First-principles data

At the PBEsol level, Br1 Cl5 Mn1 Tl2 (I4mm) shows an elastic Debye temperature of 148.3 K.
At the PBEsol level, Bi2 Ca1 Mg2 N6 Zn1 (P1) shows a bulk modulus of 104 GPa.
At the SevenNet-0 (machine-learned potential) level, Ba1 La1 Te2 (R$\bar{3}$m) (+2% biaxial strain in (0001), no Poisson relaxation) shows a lowest optical phonon at the zone centre (negative if imaginary) of 50.74 cm⁻¹.
According to r2SCAN, F6 In1 Na1 Zr1 (P312) has a lowest optical phonon at the zone centre (negative if imaginary) of 48.89 cm⁻¹, a mean electronic relative permittivity of 2.365, a long-wavelength refractive index (mean over directions) of 1.538 and a birefringence (extraordinary less ordinary index) of 0.018.
According to DD-r²SCANH, hexagonal InGaO$_3$ (P6$_3$/mmc) (uniaxial strain ε = -2.25% along [11$\bar{2}$0]) has a calculated band gap of 4.41 eV. When unstrained InGaO3 (β-Ga2O3 type, C2/m) is measured, the band gap is 3.3 eV (approximate).
According to r2SCAN, Ca1 Cu1 O2 (Cmmm) has a lattice constant a of 5.420 Å, a lattice constant b of 5.422 Å, a lattice constant c of 3.165 Å, a density of 4.843 g/cm³, a mean distance to the nearest neighbour of 2.059 Å and a mean distance from Cu to its 4 nearest neighbours of 1.917 Å.
According to PBEsol, Ag1 Cu1 Ge1 Te4 Zn1 (I$\bar{4}$) (+1.5% (001) biaxial strain) has a density of states within about 0.2 eV of the Fermi level of 0.126 states/eV per atom, an energy relative to the unstrained cell of 2.035 meV/atom and a mean in-plane stress, positive in tension of 0.757 GPa.
According to PBEsol, Ba2Ir2CoRhB4 (C222) (remark: doubtful: it relaxed to a cell whose proportions differ from the given one's by over 8%) has a longitudinal speed of sound in a polycrystal of 4.642 km/s, a transverse speed of sound in a polycrystal of 2.646 km/s and an elastic Debye temperature of 343.5 K.
At the MACE-MPA-0+D3(BJ) (machine-learned potential) level, Al1 Hf1 Na1 O6 Pb1 (R3) shows a highest zone-centre vibration of the computed cell of 716.2 cm⁻¹ and an energy of mixing from NaAlPb2O6 and NaAlHf2O6 in the R3 structure of 5.677 meV/atom.
According to PET-OMat-S (machine-learned potential), Pt4AgTiCu4 (Pmmm) (at 10 GPa) has a lowest optical phonon at the zone centre (negative if imaginary) of 41.24 cm⁻¹.
According to SevenNet-0 (machine-learned potential), Al3 Ga2 Hf1 (P$\bar{4}$m2) (remark: doubtful: the cell is unstable against strain in DFT) has an elastic constant C11 of 103.5 GPa, an elastic constant C12 of 75.58 GPa, an elastic constant C13 of 52.85 GPa, an elastic constant C33 of 128.0 GPa and an elastic constant C44 of -5.69 GPa.
At the PBEsol level, Li2MgHgSb2 (P-4m2) shows a shear modulus (Hill average) of 22.40 GPa, a Young's modulus (Hill average) of 56.82 GPa, an elastic constant C11 of 76.14 GPa, an elastic constant C12 of 18.87 GPa and an elastic constant C13 of 28.63 GPa.
According to PBEsol+D3, Sr2AuN (R-3m) has a volume of 22.7 Å³ per atom. In experiments on Sr2AuN (Cmcm), the volume is 23.61 Å³/atom (diffraction).
According to r2SCAN, As5 Ga6 P1 (C222) has a mean electron effective mass of 0.06 electron masses.
At the PBEsol level, Ba4 Br1 I4 P1 (C2/m) shows a mean electronic relative permittivity of 4.294 and a long-wavelength refractive index (mean over directions) of 2.072.
At the DD-r²SCANH level, Ge1 S2 (I$\bar{4}$2d) (pressurized to 2 GPa) shows a calculated band gap of 3.74 eV. In the lab, Ge1 S2 (amorphous, glass) at ambient pressure shows an optical gap of 3.2 eV (approximate).